DFT results

Crystal; Symmetry; System; Functional; Remark; Result; experiment
rhombohedral Bi2CuLiS6; R3, #146; -; MACE-MPA-0 (machine-learned potential); without LO-TO splitting; top optical phonon 328 cm⁻¹; -
HfV3O8; Pm; -; DFT (PBEsol); -; volume 16.4 Å³ per atom; -
orthorhombic CoLi2Cl4; Cmmm, #65; [100] axis strained uniaxially by +1.6%; DFT (r2SCAN); -; net moment 0.43 μB per atom; unstrained CoLi2Cl4 (Cmmm): saturation moment per atom 0.34 μB (powder, in a saturating field, 2.5 K, SQUID magnetisation at 70 kOe)
MgTi2O4; Fd-3m; -; DFT (PBEsol); -; density of states within about 0.4 eV of the Fermi level 0.569 states/eV per atom; -
wurtzite ZnTe; -; +2.4% biaxial strain in (0001), no Poisson relaxation; hybrid DFT (HSE06); -; theoretical smallest direct gap 1.574 eV; ZnTe (P63mc): band gap 2.3 eV (nanostructure, micro-photoluminescence of single nanowires at room temperature)
MgCd2ZnO4; Cm; at 15 GPa; HSE06@PBE; -; theoretical smallest direct gap 2.308 eV; -
tetragonal ordered Na0.8Li0.2F; I4/mmm, #139; -; DFT (PBEsol); -; volume 11.8 Å³ per atom; -
SnHfS4; -; 2D slab, fixed TiSnS4 cell; hybrid DFT (HSE06); -; electron affinity 5.98 eV; -
orthorhombic Al2Sn; Immm, #71; fixed GaAl2 cell; DFT-LDA; -; theoretical band gap 0.00 eV; -
monoclinic Sb2O5; P21/c, #14; -; SCAN; -; hole mass (harmonic mean over directions) 1.165 m_e; -
TiSiO4; I-4; -0.5% biaxial strain in the (110) plane; DFT (PBE); doubtful: differences from other cells or methods may come from unequal k-meshes, smearings or other settings; mean electron mass 3.94 electron masses; -
CaCoNiBi2; I-4m2; -; DFT (PBEsol); -; "density 8.743 g/cm³; mean distance to the nearest neighbour 2.731 Å; lattice constant a 4.402 Å; lattice constant c 11.29 Å; mean distance from the Bi site to its 4 nearest neighbours 2.545 Å"; -
rhombohedral SnSiO3; R32, #155; -; DFT (PBEsol); -; energy of formation -1.77 eV per atom; -
CdCl2-type NiCl2; -; -1% equibiaxial strain in (0001); DFT-LDA; -; lowest optical phonon at the zone centre (negative if imaginary) 186.5 cm⁻¹; -
monoclinic Li2C3; C2/m, #12; -; DFT (PBE); -; mean distance from the C site to its first shell of neighbours 1.721 Å; -
triclinic SnSiGeO6; P1, #1; +2.4% biaxial strain in (010), no Poisson relaxation; DFT (PBEsol); -; theoretical band gap 2.93 eV; -
hexagonal close-packed Ni; -; -; DFT (r2SCAN); doubtful; mean Fermi velocity 2.751 10⁵ m/s; -
monoclinic ordered Ta0.4Nb0.6N; C2/m, #12; under 4 GPa; DFT (r2SCAN); -; "longest distance from N to its first shell of neighbours 2.331 Å; change in volume -1.202 %"; -
monoclinic ZnBe3O3Se; Pm, #6; -; DFT (PBEsol); -; "density 4.197 g/cm³; mean distance to the nearest neighbour 1.731 Å; lattice constant a 5.156 Å; lattice constant b 3.132 Å; lattice constant c 5.396 Å; β of the conventional cell 94.91 °"; -
cubic Pd7Mn4Ge6; Im-3m, #229; -; DFT (PBE); -; largest spin moment on one atom 4.000 μB; -
orthorhombic Fe4Zr3Si4; Immm, #71; -; DFT (PBE); -; "lattice constant a 3.844 Å; lattice constant b 6.479 Å; lattice constant c 12.74 Å"; -
NiAs-type NiTe; P63/mmc; -; DFT (PBEsol); -; "density of states within about 0.2 eV of the Fermi level 0.552 states/eV per atom; mean Fermi velocity 5.255 10⁵ m/s"; -
GeZr3O8; Pmm2; -; SevenNet-0 (machine-learned potential); -; lowest optical phonon at the zone centre (negative if imaginary) 56.94 cm⁻¹; -
trigonal AlPdAg2; P3m1, #156; under 2.5 GPa; LAK; doubtful; mean Fermi velocity 7.916 10⁵ m/s; -